Calculated properties

cubic AuCu2Sn (F-43m) by PBEsol → mass per unit volume 11.69 g/cm³, average nearest-neighbor distance 2.733 Å, a-axis lattice constant 6.313 Å, average Au-site bond length (8 nearest neighbors) 2.733 Å
chalcopyrite lithium indium telluride, under biaxial strain of +4.5% in the (001) plane, other dimensions fixed by PBEsol → theoretical Eg (direct) 1.252 eV; vs lab value: unstrained LiInTe2 (chalcopyrite, I-42d): band gap = 1.46 eV
Sr2HfNbO6 (P4/mmm) by PBE → ΔEf -3.05 eV per atom
tetragonal Al2FeLaO6 (I-42m) by PBEsol (remark: not the ground state) → electron band mass 1.92 mₑ
tetragonal NaPb (P4/mmm) by r2SCAN → V/N 27.8 Å³ per atom; vs lab value: NaPb (I41/acd): volume = 31.04 Å³/atom (diffraction)
orthorhombic Co5Fe6Ni (Cmmm), (001) biaxial strain, ε = -1% by r2SCAN → theoretical bandgap 0.00 eV
nickel(II) bromide, two-dimensional crystal, uniaxially strained in-plane by +2%, normal to a shortest lattice vector, remaining dimensions unchanged by PBEsol → maximum spin magnetic moment on a single atom 1.337 μB, total energy per atom referenced to zero strain 2.182 meV/atom, 2D uniaxial stress σ (positive in tension) 1.006 N/m
triclinic Co5Li2O14Si4 (P-1) by PBE+U → a-axis lattice constant 5.447 Å, unit-cell edge length b 7.502 Å, lattice parameter c 8.003 Å
rhombohedral S3SnSr (R3m), at p = 3 GPa by GW (G₀W₀@PBEsol) → theoretical bandgap 0.59 eV
orthorhombic ordered Sn0.5Si0.5O2 (Cmmm), with the lattice vectors of SnGeO4 by HSEsol → theoretical bandgap 2.90 eV
Sr3SSe2 (P-6m2) by r2SCAN+D4 → hole effective mass (harmonic mean over directions) 0.926 mₑ
orthorhombic CuMgZn (Imma), uniaxial strain ε = +2.4% along [100] by LDA (remark: doubtful) → mean transverse normal strain -0.514 %
HfSSe5Sn2, two-dimensional crystal, in-plane strain: -0.75%, biaxial by LDA → ionisation energy 5.89 eV
Hf2ZrTaO8 (Amm2), -3% uniaxial strain along [010] by PET-OMat-S (machine-learned potential) → V/N 11.0 Å³ per atom
orthorhombic Al2LaO6Sc (Imm2) by PBEsol → a-axis lattice constant 5.291 Å, unit-cell edge length b 7.399 Å, lattice parameter c 5.216 Å, mass per unit volume 5.429 g/cm³, average nearest-neighbor distance 1.958 Å
orthorhombic Cd2O8SSe (Amm2), with the lattice vectors of Cu2SeSO8 by PBEsol → theoretical bandgap 2.67 eV